DFT results

Sn2Te3S (R-3m)
functional: LAK
remark: doubtful: it includes the strain energy of another functional's geometry
formation energy from the elements: -0.11 eV per atom

AlAuOSe (#25)
functional: DFT-LDA
remark: doubtful
density of states N(E) averaged over approximately EF ± 0.2 eV: 0.358 states/eV per atom

Ruddlesden–Popper V₂Sr₃O₇ (#139), under uniaxial strain of +2% in the [001] direction
functional: PET-OMAD-S (machine-learned potential)
average volume per atom: 12.2 A^3/atom

Sc2InN3 (Immm), -2% uniaxial strain along [010]
functional: DFT (PBE)
E_strain: 3.998 meV atom⁻¹
uniaxial normal stress (compression negative): -5.353 GPa

Mn₂ZnTe₄ (#227)
functional: DFT-LDA
magnetic moment: 1.08 Bohr magnetons per atom

PbSnSeTe (#123), under uniaxial strain of -3% in the [001] direction
functional: DFT (PBEsol)
average volume per atom: 29.1 A^3/atom

SnCd₄S₃Te₂ (#107)
functional: DFT-LDA
remark: doubtful: it includes the strain energy of another functional's geometry
formation energy from the elements: -0.37 eV per atom

TaMg₂FeO₆ (#225)
functional: MACE-MPA-0 (machine-learned potential)
average volume per atom: 12.0 A^3/atom

Au₂Zr (#139)
functional: DFT (PBEsol)
average volume per atom: 18.2 A^3/atom

AuAg2Sn (Ama2)
functional: SevenNet-l3i5 (machine-learned potential)
formation energy from the elements: -0.04 eV per atom

WNbTiN₃ (#6)
functional: DFT (PBEsol)
average volume per atom: 10.0 A^3/atom

Sn₄La₂LiNaO₁₂ (#6)
functional: WC
computed band-gap energy: 2.28 eV

WMoS4, sheet, -0.5% biaxial strain in its plane
functional: GFN1-xTB (tight binding)
E_strain: 0.584 meV atom⁻¹
mean in-plane 2D stress (positive = tensile): -0.631 N/m

ZrPbLa₂O₆ (#155)
functional: MACE-MPA-0 (machine-learned potential)
wavenumber of the lowest-lying optical phonon at the Brillouin zone centre (negative if imaginary): -248.5 cm⁻¹

NbTe₂ (#160)
functional: r²SCAN+rVV10
remark: without LO-TO splitting
maximum zone-center phonon frequency (no LO-TO splitting): 237 cm⁻¹
measured: NbTe2 (monoclinic distorted 1T, C2/m): highest zone-centre phonon 254.1 cm⁻¹ (Raman spectroscopy)

AlSc₃O₆ (#146)
functional: MACE-MPA-0 (machine-learned potential)
elastic stiffness constant C44: 90.75 GPa
νH: 0.284
longitudinal sound velocity vl (polycrystalline): 8.767 km/s
aggregate shear-wave velocity VS: 4.816 km/s
θD^el: 717.4 K

hexagonal Laves phase Ru₂Sc
functional: AM05
density of states N(E) averaged over approximately EF ± 0.4 eV: 1.028 states/eV per atom

Sn3GeSi2N8 (Pm), +2% biaxial strain in the (001) plane
functional: PET-OMAD-S+D3(BJ) (machine-learned potential)
average volume per atom: 13.4 A^3/atom

Ga3BAs3Sb (Cm)
functional: DFT (PBEsol)
computed band-gap energy: 0.00 eV

GeGa₄Te₇ (#164)
functional: rev-vdW-DF2
mass density: 6.439 g/cc
nearest-neighbor distance averaged over all atoms: 2.831 Å
a: 4.127 Å
length of lattice vector c: 21.76 Å
mean distance between the gallium site and the 6 closest atoms: 2.891 Å

ordered ZnTe₀.₂₅Se₀.₇₅ (#215)
functional: PET-OMat-S (machine-learned potential)
wavenumber of the lowest-lying optical phonon at the Brillouin zone centre (negative if imaginary): 63.49 cm⁻¹

Na₂K₂PBr (#99)
functional: DFT-LDA
remark: without LO-TO splitting
maximum zone-center phonon frequency (no LO-TO splitting): 265 cm⁻¹

lacunar spinel GaMo₄Se₈, -1.6% biaxial strain parallel to (001)
functional: DFT-LDA
remark: doubtful
density of states N(E) averaged over approximately EF ± 0.4 eV: 0.385 states/eV per atom

Ga₆NP₂As₃ (#156)
functional: DFT (r2SCAN)
computed band-gap energy: 0.00 eV

Ru2PtNiAl4 (P4/mmm)
functional: DFT (PBEsol)
mass density: 8.948 g/cc
nearest-neighbor distance averaged over all atoms: 2.557 Å
a: 3.009 Å
length of lattice vector c: 11.56 Å
mean distance between the ruthenium site and the 8 closest atoms: 2.545 Å

NiCoGeSi (#4)
functional: DFT (PBE)
shortest center-to-vertex distance in the Ge coordination polyhedron: 2.401 Å
longest Ge–X distance (X = first-shell neighbor): 2.884 Å

In₃Sc₂BN₆ (#8)
functional: PET-OMat-S (machine-learned potential)
average volume per atom: 13.7 A^3/atom

HfTi4V2N7 (R3m), -2.25% biaxial strain in the (0001) plane
functional: GFN1-xTB (tight binding)
remark: doubtful: it relaxed to a cell whose proportions differ from the given one's by over 8%
average volume per atom: 8.5 A^3/atom

TaNbC2 (P-3m1)
functional: DFT (PBE)
bulk modulus B0: 291 GPa

PbSrPt2O6 (P-6m2)
functional: HSE06@PBE
computed band-gap energy: 2.35 eV

2H-MnBaO₃ (#194), spin polarization neglected
functional: DFT (r2SCAN)
remark: doubtful: it includes the strain energy of another functional's geometry
energy referenced to the solution from a ferromagnetic initial guess: 1530 meV per Mn atom

TaAlBa₂O₆ (#225)
functional: RPBE
hole conductivity effective mass (directional harmonic mean): 1.177 m_e
isotropic shear modulus μ (Hill approximation): 84.12 GPa
Young's modulus E in the Hill approximation: 212.0 GPa
νH: 0.260
longitudinal sound velocity vl (polycrystalline): 6.014 km/s